DFT results

CaMg9Co2 (space group P6/mmm), +1.6% uniaxial strain along [1-100] by PBEsol -> electronic DOS in a window of about ±0.4 eV centered on the Fermi energy 0.723 states/eV per atom, ΔE vs. the undeformed cell 0.679 meV per atom, uniaxial stress σ (positive in tension) 0.555 GPa
CaYPS (space group P4/mmm), on the lattice of CaYAsS by SevenNet-0 (machine-learned potential) -> VRH shear modulus G 32.73 GPa, aggregate Young's modulus Y (VRH) 82.06 GPa, elastic modulus C11 96.91 GPa, elastic modulus C12 39.59 GPa, elastic modulus C13 29.48 GPa, elastic modulus C33 108.7 GPa
4H-SiC, (0001) plane strained biaxially by +0.75% by PET-OMat-S (machine-learned potential) -> cell volume per atom 11 Å³ per atom; vs experiment: unstrained SiC (R3m): volume = 10.36 Å³/atom (diffraction)
Ba3Al2TiO8 (space group Cm), (001) plane strained biaxially by +1% by MACE-MPA-0 (machine-learned potential) -> cell volume per atom 16 Å³ per atom
Se5Te (space group C2), (010) plane strained biaxially by +3% by PBE+D3(BJ) -> calculated energy gap 0.1 eV
Zr (space group Ibam) by LDA (remark: doubtful: it includes the strain energy of another functional's geometry) -> energy relative to bcc -45.85 meV per atom
PtNiSi2 (space group Pmc21), +1.6% biaxial strain in the (010) plane by CHGNet 0.3.0 (machine-learned potential) -> ΔE vs. the undeformed cell 2.567 meV per atom, mean biaxial stress (tension positive) 1.852 GPa
Ca2LaTaO6 (space group I4/m) by RPBE (remark: doubtful) -> orientationally averaged effective hole mass (harmonic average) 1.566 m_e
La2LuAlO6 (space group C2/m), +0.8% uniaxial strain along [001] by HSE06@PBE -> calculated energy gap 5.9 eV
Ag6InSn (space group P4/mmm) by LAK (remark: doubtful: it includes the strain energy of another functional's geometry) -> formation energy from the elements 0.1 eV/atom
PbSi3 (space group P-4m2) by PBE -> electronic DOS in a window of about ±0.2 eV centered on the Fermi energy 0.041 states/eV per atom
GaSc5N6 (space group P-6m2), +3% strain along the [0001] axis, no transverse cell relaxation by PBEsol -> orientationally averaged effective hole mass (harmonic average) 0.278 m_e, ΔE vs. the undeformed cell 10.68 meV per atom, uniaxial stress σ (positive in tension) 8.528 GPa
ZrGe3O8 (space group P2/m) by PBE (remark: doubtful) -> electron effective mass m* 0.27 m_e
Li2TaNbO6 (space group R-3), under 12 GPa by HSE06@PBE -> calculated energy gap 4.9 eV
CSi5 (space group P3m1), under 3 GPa by PET-OMAD-S (machine-learned potential) -> cell volume per atom 16 Å³ per atom
tetragonal BaTiO3 (space group P4mm), -1.2% biaxial strain in the (001) plane by RPBE -> calculated energy gap 1.8 eV; vs experiment: unstrained BaTiO3 (tetragonal, P4mm): band gap = 3.2 eV (approximate)
HfNbCr2Mo4 (space group P4/mmm), +2% uniaxial strain along [001] by PET-OMat-S (machine-learned potential) -> cell volume per atom 16 Å³ per atom
ScTaMo2 (space group P2/m), +1% biaxial strain in the (001) plane by PBE -> electronic DOS in a window of about ±0.2 eV centered on the Fermi energy 0.997 states/eV per atom, average electron speed at the Fermi level 4.044 10⁵ m/s, ΔE vs. the undeformed cell 2.688 meV per atom, mean biaxial stress (tension positive) 2.490 GPa
AlBN2 (space group Amm2) by PBE+D3 -> calculated minimum vertical band gap 2.873 eV
MoAl5 (space group P6_322) by r2SCAN -> unit-cell parameter a 4.869 Å, lattice constant c 8.824 Å, theoretical density 4.231 g/cc, mean nearest-neighbour distance 2.736 Å; vs experiment: a = 4.912, c = 8.86 Å (diffraction); MoAl5 (phase not stated): density = 3.981 g/cm³ (X-ray)
Pb2TeS (space group P4/mmm) by PBE -> cell volume per atom 32 Å³ per atom
NaCl-type AgF, +2.4% uniaxial deformation along [001] by LDA -> lowest zone-center optical phonon frequency (negative if imaginary) 176.5 cm-1
VNiSb (space group F-43m) by PBEsol -> incompressibility 139 GPa
Mo2Pt4NiSi5 (space group Pm), +2% strain along the [001] axis, no transverse cell relaxation by r2SCAN -> mean nearest-neighbour distance 2.431 Å, smallest first-neighbour distance of molybdenum 2.484 Å, maximum distance from Mo to its first-shell neighbors 3.090 Å